Computed values

Compound	Space group	Functional	Result	measured
scheelite SrWO4	I41/a	HSE06	calculated least direct gap 6.07 eV	-
TlZnAsO₄	P2₁, monoclinic	r2SCAN	calculated least direct gap 3.91 eV	-
Tl₃NbSe₄	I-43m, cubic	HSE06	calculated least direct gap 2.61 eV	-
zinc-blende BePo	-	HSE06	calculated least direct gap 2.46 eV	-
TlMnCl₃	Pnma, orthorhombic	HSE06	calculated least direct gap 5.25 eV; calculated band gap with spin-orbit coupling 5.08 eV	-
Cu2ZnGeSe4	I-4	HSE06	calculated least direct gap 1.05 eV	band gap 1.38 eV (powder, diffuse reflectance)
β-Mg₃As₂	P-3m1, trigonal	HSE06	calculated least direct gap 1.70 eV; calculated band gap with spin-orbit coupling 1.49 eV; density 3.49 g/cm³; energy above competing phases 24 meV/atom	Mg3As2 (D5_3, Ia-3): density 3.165 g/cm³; Mg3As2 (cubic, Ia-3): band gap 2.6 eV
matlockite PbClF	-	HSE06	calculated least direct gap 4.59 eV	band gap 5.2 eV (single crystal, reflection spectroscopy)
perovskite LuGaO₃	-	HSE06	calculated least direct gap 5.74 eV; calculated band gap with spin-orbit coupling 5.71 eV	-
Mg6FeO8	Fm-3m	HSE06	calculated least direct gap 1.55 eV	-
NaBa₃RuO₆	R-3c, rhombohedral	HSE06	calculated least direct gap 2.95 eV	-
ZnBe3Se4	R3m	HSE06	calculated least direct gap 3.93 eV	-
Ag₂ZnSnTe₄	I-4, tetragonal	HSE06	calculated least direct gap 0.90 eV; density 5.83 g/cm³; energy above competing phases -13 meV/atom	-
La2MoO6	I41/acd	HSE06	calculated least direct gap 4.14 eV	optical gap 3.65 eV (at an unstated temperature, by reflection spectroscopy, on a powder)
Al₅P₃Se₃	Pmm2, orthorhombic	HSE06	calculated least direct gap 1.75 eV; calculated band gap with spin-orbit coupling 1.66 eV; density 3.11 g/cm³; energy above competing phases 13 meV/atom	-
stannite-type Cu₂CdSiTe₄	-	HSE06	calculated least direct gap 1.32 eV	-